Within Tersoff (force field), zinc-blende SiGe (F-43m) (+3.6% uniaxial strain along [001], other dimensions held) is found to have a lowest optical phonon at the zone centre (negative if imaginary) of 413.4 cm⁻¹. Within r2SCAN, strontium lanthanum silver phosphide (SrLaAg$_2$P$_2$) (P$\bar{3}$m1) is found to have a volume of 23.0 Å³ per atom. Within PBE0, cadmium zinc selenide (CdZn$_5$Se$_6$) (P3m1) is found to have a calculated smallest direct gap of 2.652 eV. In experiments on CdZn5Se6 (alloy, F-43m), the band gap is 2.43 eV (295 K, free-exciton photoluminescence). titanium vanadium carbide (Ti$_2$VC$_3$) (P4/mmm) was studied in r2SCAN, where its density of states within about 0.4 eV of the Fermi level equals 0.330 states/eV per atom. Within HSE06, cubic SnBaF6 (Fm-3m, No. 225) (under biaxial strain of -0.8% in the (001) plane) (remark: without LO-TO splitting) is found to have a highest zone-center phonon of 613 cm⁻¹. Within PET-OMat-S+D3(BJ) (machine-learned potential), AgZn2GaSe4 (I-42m) (+2.4% uniaxial strain along [110]) is found to have an energy relative to the unstrained cell of 2.589 meV/atom and a uniaxial stress, positive in tension of 1.452 GPa. francium gallium oxide (FrGaO$_2$) (I$\bar{4}$2d) (biaxially strained by -1.2% in the (001) plane) was studied in r2SCAN+D3(BJ)-ATM (remark: without LO-TO splitting), where its highest zone-center phonon equals 838 cm⁻¹. Within mTASK, gallium aluminum nitride (Ga$_4$AlN$_5$) (I$\bar{4}$) is found to have an electron effective mass of 0.21 electron masses. the Ta-Pd-Ni compound TaPd$_2$Ni (P4/mmm) (biaxially strained by -3.6% in the (001) plane) was studied in EAM (force field) (remark: doubtful: it relaxed to a cell whose proportions differ from the given one's by over 8%), where its volume equals 14.2 Å³ per atom. magnesium cadmium oxide (MgCd$_2$O$_3$) (Cc) was studied in r2SCAN, where its volume equals 14.6 Å³ per atom. Within PBEsol, copper cadmium gallium oxide (CuCd$_2$GaO$_4$) (I$\bar{4}$2m) (remark: without LO-TO splitting) is found to have a highest zone-center phonon of 592 cm⁻¹. Pb7SnS8 (P4/mmm) was studied in PET-OMat-S (machine-learned potential), where its lowest optical phonon at the zone centre (negative if imaginary) equals -98.53 cm⁻¹. Within HISS, chalcopyrite BeGeAs$_2$ is found to have a highest zone-centre vibration of the computed cell of 563.4 cm⁻¹. Within r2SCAN, tin germanide (SnGe) (F$\bar{4}$3m) (biaxially strained by -2.25% in the (110) plane) is found to have a density of 5.706 g/cm³, a mean distance to the nearest neighbour of 2.614 Å, a shortest distance from Ge to its first shell of neighbours of 2.614 Å, a longest distance from Ge to its first shell of neighbours of 2.638 Å and a strain normal to the (110) plane of 1.331 %. SnZn3Se2Te2 (Amm2) was studied in vdW-DF3-opt1, where its hole mass (harmonic mean over directions) equals 0.424 m_e. Within PET-OMat-S+D3(BJ) (machine-learned potential), Zn2SiO4-III (Pnma) (+3% shear strain between [001] and [010]) (remark: without LO-TO splitting) is found to have a highest zone-center phonon of 992 cm⁻¹.